A freestanding sheet of HfZrSn₂Se₈ was studied in DFT (PBEsol), where its mean distance to the nearest neighbour equals 2.678 Å, its height between the outermost atoms equals 3.192 Å, its lattice constant a equals 3.708 Å, its lattice constant b equals 13.35 Å and its mean distance from the Sn site to its 6 nearest neighbours equals 2.722 Å.
Within PET-OMAD-S (machine-learned potential), RuNi (P4/mmm) (+1.5% shear strain between [001] and [100]) (remark: without LO-TO splitting) is found to have a top optical phonon of 254 cm-1.
Within rev-vdW-DF2, dibismuth tritelluride (Bi₂Te₃) (#166) is found to have a lowest optical phonon at the zone centre (negative if imaginary) of 40.78 cm⁻¹.
Na₂TaNbO₆ (#148) was studied in DFT (PBE) (remark: doubtful: it includes the strain energy of another functional's geometry), where its energy of formation equals -2.6 eV/atom.
lithium bismuthate (LiBiO₃) (#167) was studied in DFT (PBEsol) (remark: doubtful), where its hole mass (harmonic mean over directions) equals 2.894 m_e.
MgZn5O6 (R3) (at 4 GPa) was studied in DFT (PBE), where its lattice constant a equals 5.630 Å, its lattice constant c equals 15.66 Å, its density equals 5.181 g/cm³, its mean distance to the nearest neighbour equals 1.973 Å, its shortest distance from Zn to its first shell of neighbours equals 1.978 Å and its longest distance from Zn to its first shell of neighbours equals 1.998 Å.
Within PET-OMat-S (machine-learned potential), monoclinic lanthanum orthotantalate (#14) (+0.75% [100] uniaxial strain) is found to have an energy relative to the unstrained cell of 0.341 meV/atom and a uniaxial stress, positive in tension of 0.974 GPa.
bulk Janus 3R-MoSSe was studied in GLLB-SC, where its mean electron mass equals 0.57 m_e.
A freestanding sheet of Sn₂Se₃Te was studied in DFT (LDA) (remark: doubtful: it includes the strain energy of another functional's geometry), where its energy of formation equals -0.2 eV/atom.
Within DFT (PBE), a freestanding sheet of VCrCl₆ (+0.5% in-plane uniaxial strain perpendicular to the shortest lattice vector) (remark: doubtful: the cells may differ in a second way, such as a distortion that only some of them made, so their differences needn't come from the stated change) is found to have an energy relative to the unstrained cell of -3.881 meV/atom and a uniaxial stress, positive in tension of 0.250 N/m.
Within DFT (PBE), Mn₂Ni₂N (#65) (external pressure of 12 GPa) is found to have a lattice constant a of 5.937 Å, a lattice constant b of 6.282 Å, a lattice constant c of 2.711 Å, a density of 7.925 g/cm³, a mean distance to the nearest neighbour of 1.901 Å and a shortest distance from Ni to its first shell of neighbours of 1.899 Å.
CdI2-type hafnium(IV) sulfide was studied in GW (G0W0 from PBE), where its calculated band gap equals 1.8 eV. In the lab, it shows a band gap of 1.96 eV.
Within DFT (PBEsol), La₃YC (#221) (remark: without LO-TO splitting) is found to have a top optical phonon of 139 cm-1.
Within DFT (PBEsol), CsCl-type TiRu is found to have a density of states within about 0.2 eV of the Fermi level of 0.254 states/eV per atom and a mean Fermi velocity of 7.363 10⁵ m/s.
CrFeNi₂ (#47) (biaxially strained by -0.8% in the (001) plane) was studied in DFT (PBE), where its density of states within about 0.4 eV of the Fermi level equals 1.061 states/eV per atom, its largest spin moment on one atom equals 2.510 μB, its energy relative to the unstrained cell equals 2.125 meV/atom and its mean in-plane stress, positive in tension equals -3.328 GPa.
GaBAsSb (#160) was studied in PBE+D3(BJ), where its volume equals 21 Å³/atom.
Within DFT (PBEsol), In₃AlAs₄ (#160) is found to have a lattice constant a of 4.233 Å, a lattice constant c of 41.49 Å, a density of 5.192 g/cm³ and a mean distance to the nearest neighbour of 2.564 Å.
magnesium titanium trioxide (MgTiO₃) (#12) was studied in MACE-MPA-0+D3(BJ) (machine-learned potential), where its shear modulus (Hill average) equals 70.27 GPa, its Young's modulus (Hill average) equals 183.5 GPa, its Poisson's ratio (Hill average) equals 0.305, its longitudinal speed of sound in a polycrystal equals 8.156 km/s, its transverse speed of sound in a polycrystal equals 4.317 km/s and its elastic Debye temperature equals 654.3 K. Experiment gives MgTiO3 (R-3) a Debye temperature of 687 K (from elastic constants, from the density and sound velocities measured by Liebermann). Experiment gives MgTiO3 (ilmenite structure, R-3) a longitudinal speed of sound of 8.38 km/s (polycrystal) and a transverse speed of sound of 4.49 km/s (polycrystal).
Li₂VSe₂ (#42) ((001) biaxial strain, ε_∥ = +2%, ε_⊥ = 0) was studied in PET-OMat-S (machine-learned potential), where its energy relative to the unstrained cell equals 3.676 meV/atom and its mean in-plane stress, positive in tension equals 1.398 GPa.
AlGaP2 (P-4m2) (-1.5% uniaxial strain along [110]) was studied in DFT (PBE), where its lowest optical phonon at the zone centre (negative if imaginary) equals 121.6 cm⁻¹.
Ga2NP (Cm) (+1% uniaxial strain along [001]) was studied in PBE0, where its calculated smallest direct gap equals 1.250 eV.
Within DFT (r2SCAN), zirconium(IV) silicate (ZrSiO₄) (#216) (biaxially strained by -0.5% in the (110) plane) is found to have an energy relative to the unstrained cell of 0.403 meV/atom and a mean in-plane stress, positive in tension of -0.551 GPa.
InGaSSe (#187) was studied in r2SCAN+D4+SOC, where its volume equals 26 Å³/atom.
K₂BiSbO₆ (#146) (biaxially strained by -3% in the (10-10) plane) was studied in MACE-MPA-0 (machine-learned potential), where its volume equals 16 Å³/atom.